Relaxed structures from a DFT study of Se on O's site in BaTiO3 (P4mm)

They can include metastable forms and reference structures, such as a clean host or a free molecule. Learned potentials proposed many of the starting structures, and made any amorphous part.

A periodic cell (Ba12O35SeTi12, charge +2), relaxed in HSE06 with forces of up to 0.31 eV/Å left:
60
Lattice="-3.972 -7.944 -4.1134 3.972 -7.944 4.1134 -7.944 3.972 4.1134" pbc="T T T"
Ti -5.979 -6.028 -2.22
O -7.835 -5.963 -2.051
O -3.817 -9.861 -2.03
O -5.891 -7.911 -2.023
O -3.979 -5.831 -1.787
O -1.999 -3.877 -1.822
Ti -2.169 -5.686 -1.613
Ba -7.768 -4.136 -0.082
Ba -0.127 -0.146 -0.05
Ba -0.1 -11.86 -0.032
Ba -4.03 -7.939 0.025
O -9.878 -5.985 0.048
O -1.904 -13.918 0.096
O -1.966 -9.845 0.056
Ba -4.098 -3.869 0.101
Ba 0.013 -3.928 0.052
O -2.001 -1.975 0.132
O -5.955 -6.04 0.243
O -1.992 -6.003 0.159
O -6.023 -1.983 0.184
O -9.907 -3.439 1.487
Ti -6.03 -9.988 1.754
Ti -2.099 -9.959 1.888
Ti -9.92 -6.151 1.899
O -3.93 -9.961 1.956
Ti 1.839 -9.912 1.966
Ti -5.948 -5.906 2.033
Ti -2.072 -2.031 1.965
Ti -6.103 -1.895 2.009
O -1.947 -11.851 2.064
O 0.029 -9.897 2.104
O -9.905 -7.955 2.062
O 1.971 -7.95 2.078
O -1.985 -7.914 2.13
O -0.003 -5.969 2.107
O -7.983 -5.933 2.132
O -5.971 -4.033 2.143
O -1.955 -3.968 2.097
O -3.9 -1.984 2.118
O -5.896 0.009 2.103
O -5.965 -8.165 2.23
O -3.993 -5.98 2.163
Ti -1.944 -6.008 2.16
O -7.878 -1.879 2.293
Ba -3.959 0 4.033
Ba -0.036 -7.968 4.112
Ba -3.902 -7.865 4.113
O -1.95 -5.971 4.145
Ba -7.957 -3.97 4.09
Ba -4.002 -4.012 4.051
Ba 0.024 -4.007 4.059
O -1.964 -1.988 4.088
O -5.956 -2.005 4.236
Se -5.883 -10.067 4.296
O -5.983 -6.01 4.266
Ti -5.933 -2.085 6.024
Ti -2.048 -5.924 6.111
O -1.939 -4.032 6.096
O -3.987 -2.068 6.073
O -3.875 -5.968 6.188

A periodic cell (Ba12O35SeTi12, charge +1, net moment 1 μB), relaxed in HSE06 with forces of up to 0.15 eV/Å left:
60
Lattice="-3.972 -7.944 -4.1134 3.972 -7.944 4.1134 -7.944 3.972 4.1134" pbc="T T T"
Ti -5.987 -5.971 -2.178
O -3.889 -9.912 -2.038
O -5.925 -7.935 -2.026
O -1.967 -7.871 -1.962
O -7.871 -5.946 -2.024
O -1.969 -3.983 -1.882
O -3.951 -5.933 -1.801
Ti -2.123 -5.925 -1.659
Ba -0.136 -11.828 -0.041
Ba -4.018 -7.973 0.015
Ba -0.001 -7.97 0.012
Ba -7.818 -4.088 -0.043
Ba 0.016 -3.929 0.022
O -1.902 -13.9 0.139
O -1.956 -9.894 0.114
O -9.897 -5.895 0.103
Ba -4.057 -3.911 0.053
O -1.987 -2 0.125
O -5.943 -5.992 0.189
O -1.955 -5.965 0.169
O -6.007 -1.983 0.163
Ti -6.081 -9.976 1.736
Ti -2.096 -9.921 1.937
Ti -9.997 -5.935 1.929
Ti 1.886 -9.979 1.971
O -3.905 -9.941 1.97
Ti -6.03 -5.998 1.987
Ti -6.082 -1.989 1.993
Ti -2.088 -1.98 1.967
O -1.945 -11.909 2.111
O 0.066 -9.939 2.116
O -5.941 -7.999 2.088
O -9.897 -7.909 2.08
O -1.95 -7.94 2.141
O 2.007 -7.943 2.092
O -7.888 -5.951 2.116
O -3.899 -5.972 2.146
O 0.058 -5.953 2.12
Ti -2.034 -5.937 2.111
O -5.94 -3.986 2.129
O -1.96 -3.998 2.111
O -3.918 -1.984 2.102
O -5.913 0.045 2.101
O -7.867 -1.955 2.258
Ba -4.022 0.026 4.045
Ba 3.839 -8.05 4.064
Ba -0.014 -7.957 4.083
Ba -3.868 -7.856 4.118
Ba -4.048 -4.002 4.065
Ba 0.026 -3.981 4.051
O -1.964 -1.989 4.051
Se -5.917 -9.949 4.17
O -1.944 -5.954 4.178
O -5.962 -1.98 4.224
O -5.949 -6.024 4.264
Ti -6.008 -2.009 6.021
O -3.952 -2.002 6.04
Ti -2.027 -5.945 6.067
O -1.957 -3.967 6.097
O -3.878 -5.958 6.2

A periodic cell (Ba12O35SeTi12), relaxed in HSE06 with forces of up to 0.15 eV/Å left:
60
Lattice="-3.972 -7.944 -4.1134 3.972 -7.944 4.1134 -7.944 3.972 4.1134" pbc="T T T"
Ti -6.002 -5.974 -2.16
O -3.898 -9.921 -2.026
O -5.929 -7.93 -2.015
O -7.874 -5.95 -2.028
O -1.965 -7.941 -1.824
O -3.932 -5.958 -1.809
O -1.968 -3.934 -1.844
Ti -2.108 -6.022 -1.721
Ba -0.118 -11.834 -0.04
Ba -4.02 -7.98 0.011
Ba 0.02 -7.992 0.024
Ba -7.856 -4.067 -0.036
Ba -4.04 -3.927 0.034
O -1.906 -13.896 0.149
O -1.955 -9.922 0.121
O -5.945 -5.952 0.132
O -9.904 -5.877 0.135
O -6.006 -1.979 0.137
O -1.992 -1.985 0.132
O -1.937 -5.95 0.166
Ti -6.09 -9.943 1.763
Ti -2.09 -9.935 1.947
Ti -6.033 -6.015 1.941
Ti 1.895 -10.031 1.99
O -3.897 -9.935 1.974
O -5.946 -7.934 1.963
Ti -10.006 -5.937 1.967
Ti -6.086 -1.986 1.981
Ti -2.091 -1.99 1.976
O -1.942 -11.908 2.114
O 0.062 -9.925 2.125
O -9.893 -7.919 2.093
O -1.948 -7.929 2.123
O 2.016 -7.903 2.101
O -3.897 -5.96 2.12
O -7.877 -5.945 2.104
Ti -2.039 -5.949 2.068
O 0.061 -5.946 2.121
O -5.931 -3.963 2.117
O -1.961 -3.987 2.11
O -3.921 -1.98 2.103
O -5.923 0.026 2.098
O -7.877 -1.975 2.244
Ba -4.041 0.03 4.041
Ba -0.017 -7.96 4.083
Ba 3.85 -8.039 4.069
Ba -3.888 -7.855 4.101
Ba -4.056 -3.998 4.06
Ba 0.016 -3.977 4.053
O -1.962 -1.992 4.059
Ba -7.933 0.038 4.12
Se -5.928 -9.942 4.162
O -1.939 -5.96 4.172
O -5.966 -1.974 4.218
O -5.947 -6.029 4.264
Ti -2.038 -5.912 6.035
O -1.958 -3.994 6.045
Ti -6.021 -2.014 6.025
O -3.939 -1.985 6.032
O -3.882 -5.952 6.2

A periodic cell (Ba12O35SeTi12, charge +4), relaxed in DD-RSH-CAM with forces of up to 0.17 eV/Å left:
60
Lattice="-3.972 -7.944 -4.1134 3.972 -7.944 4.1134 -7.944 3.972 4.1134" pbc="T T T"
O -3.657 -5.997 -2.257
Ti -6.144 -5.942 -2.227
O -3.939 -9.889 -2.106
O -5.923 -7.906 -2.082
O -1.872 -8.065 -1.924
Ti -1.584 -6.362 -1.514
Ba -0.423 -11.539 -0.211
Ba -7.919 -4.011 -0.073
O -5.965 -9.919 0.026
Ba -4.046 -7.978 -0.014
O -9.959 -5.903 0.004
Ba -3.984 -4.015 -0.043
O -1.981 -13.847 0.097
O -5.897 -5.968 0.089
O -1.963 -2.056 0.067
Ba 0.104 -8.075 0.17
O -1.927 -6.033 0.206
O -5.968 -2.017 0.152
O -2.135 -9.823 0.283
Ti -6.05 -9.945 1.79
Ti -10.052 -5.977 1.769
Ti -6.036 -6.042 1.893
Ti -5.845 -2.142 1.941
Ti -2.004 -2.02 1.882
O -7.895 -5.933 1.98
O -9.828 -0.288 1.958
O -3.967 -13.867 2.055
O -1.977 -11.933 2.121
O -5.975 -11.772 2.136
O 0.096 -9.99 2.129
Ti -2.146 -9.906 2.057
O 2.012 -7.985 2.085
O -5.923 -7.911 2.095
O -3.858 -5.963 2.114
O 0.099 -5.959 2.111
O -5.867 -3.97 2.093
O -1.94 -3.945 2.083
O -3.937 -1.987 2.055
O -5.949 0.09 2.079
O -7.898 -9.858 2.152
O -4.016 -9.879 2.227
O -1.943 -7.933 2.218
Ti -2.041 -5.975 2.165
O -7.813 -2.12 2.262
Ba 3.846 -8.004 3.988
Ba -3.971 -0.007 4.003
Ba -0.008 -7.962 4.089
Ba -3.88 -7.86 4.059
Ba -3.991 -3.992 4.069
Ba -0.053 -3.957 4.069
Ba -7.913 -0.014 4.114
O -1.985 -5.915 4.183
O -5.961 -6.008 4.272
O -5.899 -1.999 4.265
Se -6.464 -9.325 4.848
Ti -6 -1.94 6.049
Ti -2.081 -6.044 6.082
Ti -6.006 -5.859 6.067
O -6.007 0.069 6.094
O -3.947 -5.991 6.193

A periodic cell (Ba12O35SeTi12, charge +3, net moment 1 μB), relaxed in DD-RSH-CAM with forces of up to 0.14 eV/Å left:
60
Lattice="-3.972 -7.944 -4.1134 3.972 -7.944 4.1134 -7.944 3.972 4.1134" pbc="T T T"
O -3.377 -5.954 -2.705
Ti -6.202 -5.955 -2.233
O -2.008 -11.749 -2.049
O -3.947 -9.844 -2.047
O -5.918 -7.854 -2.035
O -1.874 -4.006 -1.883
O -1.856 -7.903 -1.833
Ti -1.648 -6.075 -1.573
Ba -0.262 -11.746 -0.115
Ba -3.988 -7.974 0.011
Ba -7.838 -4.067 -0.01
Ba -3.99 -3.972 0.007
O -2.03 -13.875 0.086
Ba 0.075 -8.087 0.119
O -5.893 -5.975 0.116
O -9.944 -5.838 0.086
Ba 0.063 -3.927 0.077
O -2.057 -9.909 0.249
O -2.005 -5.967 0.175
O -5.984 -2.004 0.198
O -2.009 -2.007 0.153
Ti -6.116 -9.974 1.716
Ti -6.005 -6.079 1.925
Ti -10.012 -5.923 1.888
O -5.993 -11.805 2.044
Ti -2.117 -9.896 2.034
O -5.943 -7.944 2.037
Ti -5.891 -2.105 2.006
Ti -2.035 -1.995 1.963
O -4 -13.852 2.066
O -1.931 -12.006 2.139
O 0.056 -9.997 2.136
O 1.965 -7.887 2.08
O -3.9 -5.972 2.135
O -7.863 -5.93 2.062
O -0.005 -5.931 2.101
O -1.979 -3.959 2.113
O -5.901 -3.937 2.119
O -3.958 -1.954 2.105
O -5.948 0.128 2.097
O -4.003 -9.932 2.188
O -1.965 -7.976 2.177
Ti -2.025 -5.92 2.155
O -7.824 -1.993 2.324
Ba 3.751 -8.087 3.994
Ba -0.016 -3.94 4.046
Ba -0.03 -7.992 4.06
Ba -3.871 -7.872 4.108
Ba -4.058 -4.026 4.089
O -1.992 -1.961 4.064
Ba -4.046 0.017 4.058
O -1.99 -5.925 4.167
Se -6.113 -9.882 4.303
O -5.967 -6.066 4.278
O -5.956 -1.97 4.253
Ti -6.043 -6.155 6.077
Ti -2.091 -6.001 6.077
Ti -6.028 -2.075 6.051
O -3.985 -1.935 6.095
O -3.936 -5.937 6.189

A periodic cell (Ba12O35SeTi12, charge +2), relaxed in DD-RSH-CAM with forces of up to 0.26 eV/Å left:
60
Lattice="-3.972 -7.944 -4.1134 3.972 -7.944 4.1134 -7.944 3.972 4.1134" pbc="T T T"
Ti -5.976 -6.027 -2.226
O -7.827 -5.965 -2.055
O -3.799 -9.87 -2.029
O -5.887 -7.907 -2.024
O -3.984 -5.822 -1.78
O -2.01 -3.868 -1.81
Ti -2.18 -5.67 -1.606
Ba -7.766 -4.142 -0.087
Ba -0.12 -0.158 -0.054
Ba -0.091 -11.867 -0.036
Ba -4.036 -7.94 0.026
Ba 0.012 -3.922 0.047
O -1.9 -13.923 0.103
O -1.961 -9.858 0.065
O -9.872 -5.992 0.069
Ba -4.114 -3.852 0.108
O -2 -1.974 0.148
O -2.001 -5.991 0.163
O -6.028 -1.982 0.212
O -5.956 -6.036 0.261
O -9.911 -3.404 1.488
Ti -6.03 -9.995 1.745
O -3.927 -9.963 1.946
Ti -2.1 -9.955 1.881
Ti -9.913 -6.172 1.9
Ti 1.835 -9.91 1.963
Ti -5.948 -5.897 2.038
Ti -2.077 -2.029 1.973
Ti -6.107 -1.884 2.023
O -1.949 -11.847 2.055
O 0.03 -9.895 2.098
O -9.901 -7.974 2.061
O 1.969 -7.956 2.075
O -1.989 -7.911 2.12
Ti -1.943 -6.002 2.148
O -0.011 -5.973 2.102
O -7.985 -5.941 2.138
O -1.957 -3.972 2.096
O -3.893 -1.983 2.121
O -5.894 0.013 2.107
O -5.965 -8.183 2.215
O -3.996 -5.978 2.166
O -5.978 -4.039 2.15
O -7.877 -1.867 2.303
Ba -4.001 -4.015 4.046
Ba -3.949 0.002 4.026
Ba -0.039 -7.974 4.107
Ba -3.891 -7.857 4.102
Ba -7.961 -3.963 4.085
Ba 0.017 -4.011 4.055
O -1.963 -1.994 4.082
O -1.947 -5.973 4.151
O -5.955 -2.009 4.238
Se -5.894 -10.06 4.296
O -5.987 -6.013 4.273
Ti -5.927 -2.089 6.016
Ti -2.044 -5.925 6.09
O -1.937 -4.037 6.091
O -3.99 -2.078 6.059
O -3.864 -5.969 6.185

A periodic cell (Ba12O35SeTi12, charge +1, net moment 1 μB), relaxed in DD-RSH-CAM with forces of up to 0.11 eV/Å left:
60
Lattice="-3.972 -7.944 -4.1134 3.972 -7.944 4.1134 -7.944 3.972 4.1134" pbc="T T T"
Ti -5.988 -5.972 -2.179
O -3.882 -9.911 -2.036
O -5.926 -7.933 -2.025
O -1.971 -7.863 -1.958
O -7.867 -5.945 -2.026
O -1.976 -3.976 -1.871
O -3.952 -5.93 -1.793
Ti -2.128 -5.918 -1.66
Ba -0.141 -11.823 -0.044
Ba -4.023 -7.976 0.014
Ba -0.004 -7.968 0.007
Ba -7.81 -4.088 -0.049
Ba 0.011 -3.928 0.019
O -1.897 -13.9 0.149
O -1.955 -9.896 0.115
O -9.895 -5.887 0.12
Ba -4.062 -3.906 0.056
O -1.989 -1.997 0.138
O -5.946 -5.992 0.2
O -1.959 -5.965 0.175
O -6.011 -1.982 0.176
Ti -6.084 -9.979 1.731
Ti -2.096 -9.919 1.927
Ti -9.998 -5.94 1.933
Ti 1.881 -9.981 1.973
O -3.898 -9.943 1.97
Ti -6.032 -5.996 1.985
Ti -6.082 -1.985 1.998
Ti -2.092 -1.98 1.977
O -1.946 -11.907 2.106
O 0.068 -9.938 2.115
O -5.946 -8.003 2.082
O -9.896 -7.911 2.078
O -1.949 -7.942 2.136
O 2.005 -7.941 2.089
O -3.892 -5.974 2.145
O 0.072 -5.956 2.115
O -7.886 -5.95 2.118
Ti -2.034 -5.934 2.104
O -5.943 -3.99 2.134
O -1.96 -4.002 2.112
O -3.914 -1.983 2.107
O -5.914 0.049 2.1
O -7.86 -1.951 2.259
Ba 0.024 -3.98 4.047
Ba -4.021 0.025 4.046
Ba 3.829 -8.061 4.06
Ba -0.014 -7.961 4.084
Ba -3.866 -7.857 4.11
Ba -4.048 -4.004 4.062
O -1.963 -1.987 4.052
Se -5.917 -9.958 4.171
O -1.94 -5.958 4.179
O -5.959 -1.98 4.223
O -5.952 -6.029 4.273
Ti -6.004 -2.012 6.01
O -3.946 -2.007 6.034
Ti -2.025 -5.942 6.05
O -1.96 -3.967 6.081
O -3.869 -5.958 6.196

A periodic cell (Ba12O35SeTi12), relaxed in DD-RSH-CAM with forces of up to 0.16 eV/Å left:
60
Lattice="-3.972 -7.944 -4.1134 3.972 -7.944 4.1134 -7.944 3.972 4.1134" pbc="T T T"
Ti -5.991 -5.977 -2.156
O -1.951 -11.903 -2.018
O -3.894 -9.92 -2.018
O -5.933 -7.929 -2.014
O -7.881 -5.948 -2.03
O -1.966 -7.939 -1.813
O -3.932 -5.957 -1.799
O -1.972 -3.935 -1.827
Ti -2.103 -6.011 -1.716
Ba -0.115 -11.834 -0.048
Ba -4.022 -7.984 0.015
Ba -7.848 -4.075 -0.042
Ba -4.045 -3.922 0.045
O -1.947 -9.926 0.125
O -5.948 -5.951 0.135
O -1.991 -1.984 0.146
O -1.903 -13.895 0.167
O -1.943 -5.952 0.165
O -9.903 -5.873 0.158
O -6.012 -1.977 0.15
Ti -6.095 -9.951 1.758
Ti -2.094 -9.935 1.94
Ti -6.026 -6.022 1.93
Ti 1.894 -10.033 1.993
O -3.894 -9.937 1.969
O -5.953 -7.934 1.953
Ti -10.005 -5.921 1.973
Ti -6.089 -1.986 1.981
Ti -2.095 -1.989 1.987
O -1.942 -11.905 2.113
O 0.063 -9.927 2.128
O -1.946 -7.932 2.12
O 2.01 -7.897 2.1
O -3.898 -5.964 2.115
O 0.057 -5.95 2.113
O -7.874 -5.946 2.107
Ti -2.025 -5.943 2.062
O -5.939 -3.961 2.116
O -1.962 -3.991 2.107
O -3.919 -1.979 2.104
O -5.929 0.028 2.092
O -7.88 -1.972 2.25
Ba 0.018 -3.98 4.049
Ba -4.043 0.032 4.04
Ba -0.012 -7.958 4.084
Ba 3.845 -8.045 4.063
Ba -3.889 -7.853 4.088
Ba -7.918 -4.021 4.135
Ba -4.056 -4.002 4.053
O -1.963 -1.991 4.061
Ba -7.924 0.047 4.125
Se -5.936 -9.937 4.156
O -1.94 -5.967 4.168
O -5.97 -1.974 4.215
O -5.949 -6.032 4.282
Ti -2.026 -5.912 6.015
O -1.964 -3.992 6.03
Ti -6.013 -2.004 6.01
O -3.939 -1.989 6.018
O -3.875 -5.955 6.198

A periodic cell (Ba12O35SeTi12, charge +3, atomic moments summing to 0.8 μB), relaxed in r2SCAN:
60
Lattice="-3.972 -7.944 -4.1134 3.972 -7.944 4.1134 -7.944 3.972 4.1134" pbc="T T T"
Ti -5.954 -6.035 -2.207
O -7.867 -5.972 -2.058
O -3.862 -9.857 -2.033
O -5.903 -7.922 -2.029
O -3.929 -5.876 -1.889
O -1.997 -3.873 -1.849
Ti -2.053 -5.671 -1.591
Ba -7.728 -4.182 -0.09
Ba -0.092 -11.839 -0.004
Ba -3.999 -7.955 0.016
Ba -0.001 -7.948 0
O -9.892 -5.963 0.045
O -1.914 -13.917 0.074
O -1.995 -9.856 0.073
Ba -4.08 -3.911 0.099
Ba 0.038 -3.93 0.06
O -6.026 -1.984 0.148
O -2.016 -1.996 0.112
O -5.929 -6.04 0.195
O -1.992 -5.989 0.184
O -9.907 -3.481 1.453
Ti -5.998 -10.036 1.751
Ti -9.923 -6.126 1.922
Ti -2.047 -9.946 1.951
Ti 1.883 -9.897 1.969
Ti -5.948 -6.046 2.034
Ti -6.055 -2.015 1.999
Ti -2.058 -2.035 1.97
O -1.95 -11.867 2.066
O -3.989 -9.928 2.063
O -0.004 -9.905 2.1
O -9.901 -7.94 2.08
O -1.985 -7.919 2.138
O 1.962 -7.949 2.076
O 0.022 -5.96 2.12
O -7.99 -5.9 2.121
O -5.987 -3.953 2.136
O -1.958 -3.964 2.11
O -3.951 -1.98 2.109
O -5.931 0.034 2.105
O -5.969 -8.018 2.205
O -3.981 -5.963 2.155
Ti -1.974 -5.99 2.195
O -7.958 -1.891 2.235
Ba 3.802 -8.12 4.034
Ba -0.033 -7.976 4.131
Ba -3.899 -7.867 4.142
Ba -4.021 -4.004 4.07
Ba 0.03 -4.005 4.087
O -1.968 -1.978 4.075
Ba -3.969 -0.026 4.051
O -5.985 -5.992 4.239
O -1.965 -5.964 4.159
O -5.957 -1.984 4.242
Se -5.914 -10.139 4.31
Ti -2.023 -5.994 6.135
O -1.954 -3.991 6.089
Ti -5.969 -2.055 6.068
O -3.93 -5.959 6.184
O -3.94 -2.03 6.169
